Measurements on Sc3Ga2 (I4/mcm) find a volume of 20.35 Å³/atom (diffraction). We ran r2SCAN on Sc₃Ga₂ (I4/mcm) and found that its volume is 20.3 Å³/atom.
When CaAlPO (Pmc2₁) is calculated with r2SCAN, the volume is 19.0 Å³/atom.
We ran r2SCAN on K₄LaNp₃O₁₂ (Im3̄m) and found that its volume is 16.2 Å³/atom.
When NbSbSe₄ (C2/m) is calculated with r²SCAN+rVV10, the volume is 25.4 Å³/atom.
We ran r2SCAN on ScMgAgSn (Pmmm) and found that its volume is 20.6 Å³/atom.
When Rb₂Pu₂HfS₆ (C2/m) is calculated with r²SCAN+rVV10, the volume is 28.8 Å³/atom.
When Bi₃Sb (Pmm2) is calculated with r²SCAN+rVV10, the volume is 34.3 Å³/atom.
We ran r2SCAN on Ce₂OS₂ (Pnma) and found that its volume is 22.6 Å³/atom.
We ran r2SCAN on AlMo₄Se₈ (F4̄3m) and found that its volume is 20.7 Å³/atom.
We ran r2SCAN on Sc₂InGa (Pmma) and found that its volume is 20.5 Å³/atom.
When SmAuAl (Pnma) is calculated with r2SCAN, the volume is 21.6 Å³/atom.
When Eu₅Re₂O₁₂ (C2/m) is calculated with r2SCAN, the volume is 14.2 Å³/atom.